Computed values

## Y$_{6}$C$_{2}$NO$_{3}$ [C2/m], at 4 GPa
HSE06 results
calculated band gap: 0.00 eV

## Y$_{3}$Mg [Pm-3m], on the lattice of Y3Al
PBEsol results
calculated band gap: 0.00 eV

## Ca$_{2}$MgZnGa$_{4}$Al$_{2}$ [C222]
r²SCAN results
calculated band gap: 0.00 eV

## TePI [P3m1], on the lattice of TeAsI
HSE06+D3(BJ) results
calculated band gap: 1.14 eV

## TiAlC [P4/nmm]
HSE06 results
calculated band gap: 0.00 eV

## CsAuZnTe$_{2}$ [Cmme]
r²SCAN results
calculated band gap: 1.72 eV

## WAlO$_{4}$ [C2/m], +4.5% shear strain between [100] and [010]
r²SCAN results
calculated band gap: 1.40 eV

## Cs$_{2}$CdGeS$_{4}$ [I-4]
r²SCAN results
calculated band gap: 2.61 eV

## half-Heusler ScAuSn [F-43m], -1% uniaxial strain along [001]
HSEsol results
calculated band gap: 0.25 eV

## Ti$_{4}$PtAg [P4/mmm]
vdW-DF3-opt1 results
calculated band gap: 0.00 eV

## CaTe [P6$_{3}$/mmc], +0.5% uniaxial strain along [1-100]
TASK results
calculated band gap: 2.90 eV
expt.: unstrained CaTe (Fm-3m): optical gap 4.1 eV

## Sr$_{2}$BN$_{2}$H [R-3m], on the lattice of Ba2BN2H
r²SCAN results
calculated band gap: 2.70 eV

## Ta$_{2}$O$_{5}$ [Cmmm], +2% biaxial strain in the (001) plane, other dimensions held
LDA results
calculated band gap: 2.09 eV
expt.: unstrained Ta2O5 (phase not stated): band gap 3.9 eV

## ZrTiAu$_{8}$ [P4/m]
HSE06 results
calculated band gap: 0.00 eV

## Gd$_{3}$RbTl$_{2}$S$_{6}$ [C2/m]
HSE06 results
calculated band gap: 2.42 eV

## TiZnSi [Cmcm]
r²SCAN+SOC results
calculated band gap: 0.00 eV

## Ba2LaRuO6 [R-3]
PBEsol+DMFT results
remark: not the ground state
calculated band gap: 1.00 eV

## TaVPt$_{2}$ [Fmmm]
OFR2 results
calculated band gap: 0.00 eV

## SnSi$_{6}$C [Pm], -1.5% biaxial strain in the (100) plane
HISS results
calculated band gap: 0.00 eV

## Mo$_{3}$Pd [Pm-3n]
rSCAN results
calculated band gap: 0.00 eV

## WMo$_{2}$STe$_{3}$Se$_{2}$ [Cm], +1.5% biaxial strain in the (001) plane
RS-DDH results
calculated band gap: 1.15 eV

## ScPd$_{5}$Al$_{4}$ [P4/mmm]
r²SCAN results
calculated band gap: 0.00 eV

## Ir$_{4}$P$_{4}$Te$_{3}$S [R3], -1.5% biaxial strain in the (0001) plane
HISS results
calculated band gap: 1.92 eV

## Ag$_{5}$H$_{4}$F [C2/m]
r²SCAN results
calculated band gap: 0.00 eV